Computed values

At the PET-OMAD-S (machine-learned potential) level, Os<sub>2</sub>MgZn<sub>4</sub>Ga (R-3m) (remark: without LO-TO splitting) shows a highest Γ-point phonon frequency of 303 cm-1. According to GGA-PBEsol, LiCa<sub>3</sub>MgB<sub>3</sub>N<sub>6</sub> (R-3m) (+3.6% biaxial strain in the (0001) plane, other dimensions held) (remark: without LO-TO splitting) has a highest Γ-point phonon frequency of 1707 cm-1. In experiments on Si0.5Ge0.5 (diamond-type random alloy, Fd-3m), the highest zone-centre phonon is 490 cm⁻¹ (film, 300 K, Raman scattering). At the GFN1-xTB (tight binding) level, SiGe (Ama2) (-2% uniaxial strain along [010]) (remark: without LO-TO splitting) shows a highest Γ-point phonon frequency of 436 cm-1. At the SevenNet-l3i5 (machine-learned potential) level, TiNbGe<sub>2</sub> (R-3m) (remark: without LO-TO splitting) shows a highest Γ-point phonon frequency of 265 cm-1. According to GGA-PBE, cubic SrSnO3 (Pm-3m) (remark: without LO-TO splitting) has a highest Γ-point phonon frequency of 653 cm-1. According to GGA-PBE, AlGaMgO<sub>4</sub> (R3m) (remark: without LO-TO splitting) has a highest Γ-point phonon frequency of 685 cm-1. When ZnGa2Se4 (I-4) is measured, the highest zone-centre phonon is 259 cm⁻¹ (room-temperature Raman). At the GGA-PBE level, defect chalcopyrite ZnGa<sub>2</sub>Se<sub>4</sub> (remark: without LO-TO splitting) shows a highest Γ-point phonon frequency of 241 cm-1. According to Tersoff (force field), GeSi<sub>5</sub> (P3m1) (at 2 GPa) (remark: without LO-TO splitting) has a highest Γ-point phonon frequency of 541 cm-1. According to MACE-MPA-0+D3(BJ) (machine-learned potential), LaAlH<sub>6</sub> (R-3m) (-0.5% biaxial strain in the (0001) plane) (remark: without LO-TO splitting) has a highest Γ-point phonon frequency of 1672 cm-1. According to GGA-PBE, TaNbP<sub>2</sub> (P-6m2) (at 8 GPa) (remark: without LO-TO splitting) has a highest Γ-point phonon frequency of 416 cm-1. At the MACE-MPA-0 (machine-learned potential) level, an atomically thin sheet of ZrS<sub>2</sub> (+1.2% uniaxial strain in its plane, at right angles to a shortest lattice vector) (remark: without LO-TO splitting) shows a highest Γ-point phonon frequency of 309 cm-1. According to PET-OMat-S (machine-learned potential), TlAlSSe (R3m) (remark: without LO-TO splitting) has a highest Γ-point phonon frequency of 348 cm-1.